DFT results

Formula, Space group, Method, Result, experimental value
SrRhIrP2, P3_221, r²SCAN + spin-orbit coupling, valence spin splitting 56 meV; conduction spin splitting 49 meV; conduction spin splitting coefficient α 0.68 eV Å, -
maricite-type sodium iron(II) phosphate, -, r²SCAN+U, mean Bader basin volume (Na) 8.1 Å³; mean Bader basin volume (Fe) 11.6 Å³; mean Bader basin volume (P) 2.8 Å³; mean Bader basin volume (O) 14.7 Å³, -
γ-indium sulphide, P-3m1, r²SCAN+rVV10, nearest neighbours (In–S) 2.51 Å, -
wurtzite gallium(III) antimonide, -, r²SCAN+rVV10, mean electron mass 0.12 m_e, GaSb (F-43m): electron mass = 0.039 m_e
La2SnGe, P21/m, DFT-r2SCAN, absorption of a small sphere in water (400 to 700 nm) 13 μm²/μm³; absorption of a small sphere in water (700 to 1350 nm) 5.6 μm²/μm³, -
C5H6ClN3, P2_1/c, r²SCAN+rVV10, energy of formation -0.10 eV/atom, -
MnNiIrAl, F-43m, r²SCAN + spin-orbit coupling, spin magnetisation 1.10 T, -
Pd5Pt2Al, Pbam, DFT-r2SCAN, mean Bader charge (Pd) -0.15 e; mean Bader charge (Pt) -0.64 e; mean Bader charge (Al) 2.01 e, -
Sr2ScPt4Al3, P-4m2, DFT-r2SCAN, "electrons per atom (filled shells, Sc 3d) 1.8; band centre from the Fermi level (filled shells, Sc 3d) -2.60 eV; electrons per atom (filled shells, Pt 5d) 9.1; band centre from the Fermi level (filled shells, Pt 5d) -3.72 eV; electrons per atom (filled shells, Al 3p) 2.3; band centre from the Fermi level (filled shells, Al 3p) -3.14 eV", -
C10H32CuN2O14P4, P-1, r²SCAN+rVV10, energy above hull 82 meV/atom; cohesive energy 4.30 eV/atom; density 1.85 g/cm³, -
TaFe5, Cmmm, DFT-r2SCAN, mean Bader basin volume (Ta) 13.9 Å³; mean Bader basin volume (Fe) 12.3 Å³, -
La4NSeS2, P2/m, DFT-r2SCAN, computed band gap 0.00 eV, -
Y2Au7Al12, P-3, DFT-r2SCAN, colour CIELAB (L*) 81; colour CIELAB (a*) 0.00; colour CIELAB (b*) 1; colour CIELAB (C*) 1, -
Tl2UO2(TeO3)2, P21/c, r²SCAN+rVV10, "electrons per atom (filled shells, O 2p) 4.7; band centre from the valence band top (filled shells, O 2p) -2.67 eV", -
C12H8Br2N4Ni, Fdd2, r²SCAN+rVV10, "electrons per atom (filled shells, H 1s) 0.7; band centre from the valence band top (filled shells, H 1s) -6.67 eV; electrons per atom (filled shells, Br 4p) 5.6; band centre from the valence band top (filled shells, Br 4p) -1.86 eV", -
Rb2Cd3O4, C2/c, DFT-HSE06, computed band gap 2.06 eV, -